At the DFT (r2SCAN) level, YZn3Al2 (Cmmm) shows a formation energy from the elements of -0.3 eV per atom.

According to DFT (PBEsol), Ti3Pt3Ge2Si (Imm2) has a harmonic mean of the directional hole effective masses of 0.684 m0.

At the DFT (PBEsol) level, Sr2CaNAs (P4/mmm) shows a computed band gap E_g of 0.2 eV.

According to hybrid DFT (HSE06), hafnium nitride (P63/mmc) (uniaxial strain ∥ [0001]: -2.25%) has a V/N of 11 Å3/atom. As measured, unstrained HfN (Fm-3m) has a volume of 11.53 Å³/atom (diffraction).

At the DFT (r2SCAN) level, Ca2V3O8 (C2/m) (biaxially strained by +1.5% in the (001) plane) shows a V/N of 12 Å3/atom.

According to PET-MAD-S 1.6 (machine-learned potential), Hf2PdAs4 (P-4m2) has a lowest zone-centre optic mode frequency (negative when imaginary) of 52.20 cm^-1.

According to PET-OMat-S (machine-learned potential), Fe2NiAlC (P4/mmm) has a Hill-averaged shear modulus G_H of 96.96 GPa, a Young's modulus E in the Hill approximation of 250.2 GPa, a second-order elastic constant C11 of 409.8 GPa, a second-order elastic constant C12 of 118.0 GPa, a second-order elastic constant C13 of 97.63 GPa and a second-order elastic constant C33 of 351.4 GPa.

At the PBEsol+SOC level, LaCoPtSi2 (P4/nmm) shows a density of states N(E) averaged over approximately E_F ± 0.2 eV of 0.562 states/eV per atom, a max. atomic spin moment m_s of 0.537 μ_B and a magnitude of the largest atomic orbital magnetic moment of 0.024 μ_B.

At the DFT (PBEsol) level, NbNi2Zn3 (P4/mmm) shows a density of states N(E) averaged over approximately E_F ± 0.2 eV of 0.464 states/eV per atom, a Hill-averaged shear modulus G_H of 60.65 GPa, a Young's modulus E in the Hill approximation of 162.3 GPa, a second-order elastic constant C11 of 230.5 GPa, a second-order elastic constant C12 of 122.4 GPa and a second-order elastic constant C13 of 155.5 GPa.

At the AM05 level, BaMgYTaO6 (F-43m) (remark: doubtful: it includes the strain energy of another functional's geometry) shows a formation energy from the elements of -3.0 eV per atom.

According to PET-OMat-S (machine-learned potential), Pb3Zn3S4Te2 (P3m1) (remark: without LO-TO splitting) has an ω_max(Γ) of 286 cm^-1.

At the DFT (LDA) level, TaMo7 (P4/mmm) shows a density of states N(E) averaged over approximately E_F ± 0.2 eV of 0.538 states/eV per atom.

At the PET-MAD-S 1.6 (machine-learned potential) level, Pb3SSe2 (P-3m1) shows a formation energy from the elements of -0.7 eV per atom.

At the DFT (LDA) level, ordered Ge0.125Si0.875 (Cm) (biaxially strained by +1.6% in the (010) plane) shows a conduction-band effective mass of 0.27 m0.

According to r2SCAN+D3(BJ)-ATM, Y6In3O2 (I4/mmm) has a V/N of 24 Å3/atom.

At the HSE12s level, trizinc diantimonide (P-3m1) shows a computed band gap E_g of 0.0 eV.

According to DFT (PBEsol), Ru2NiAl (P4/mmm) has a formation energy from the elements of -0.2 eV per atom.

At the DFT (PBEsol) level, Nb3Pt2 (P63/mmc) shows a density of states N(E) averaged over approximately E_F ± 0.2 eV of 0.919 states/eV per atom, a second-order elastic constant C11 of 188.2 GPa, a second-order elastic constant C12 of 188.4 GPa, a second-order elastic constant C13 of 170.9 GPa, a second-order elastic constant C33 of 300.4 GPa and a second-order elastic constant C44 of 80.39 GPa.

According to DFT (r2SCAN), InGa6P3As4 (R3m) has an a-axis length of 3.986 Å, a lattice constant c of 68.44 Å, a density of 4.896 g/cm^3 and a ⟨d_NN⟩ of 2.410 Å.

At the hybrid DFT (HSE06) level, Y2ScHf3Ir6 (Immm) shows a density of states N(E) averaged over approximately E_F ± 0.4 eV of 0.381 states/eV per atom.

At the EAM (force field) level, Al4W2Mo3 (P-3m1) shows a second-order elastic constant C44 of 52.99 GPa, a Voigt-Reuss-Hill Poisson ratio ν_VRH of 0.341, a speed of sound (longitudinal, polycrystalline) of 5.418 km/s, a v_t (polycrystal) of 2.663 km/s and a Debye temperature from elastic wave velocities of 350.5 K.

According to Stillinger-Weber (force field), ordered Cd0.5Hg0.5S0.5Se0.5 (P3m1) has a second-order elastic constant C44 of 25.11 GPa, a Voigt-Reuss-Hill Poisson ratio ν_VRH of 0.297, a speed of sound (longitudinal, polycrystalline) of 3.801 km/s, a v_t (polycrystal) of 2.042 km/s and a Debye temperature from elastic wave velocities of 228.1 K.

At the vdW-DF2 level, ordered Cs1.5Rb1.5Bi (P3m1) (biaxially strained by -1.6% in the (0001) plane) shows a density of states N(E) averaged over approximately E_F ± 0.2 eV of 0.632 states/eV per atom.

At the HSE06+D3(BJ) level, ZnSeO4 (I41/a) (+0.75% uniaxial strain along [100]) shows a computed band gap E_g of 4.1 eV.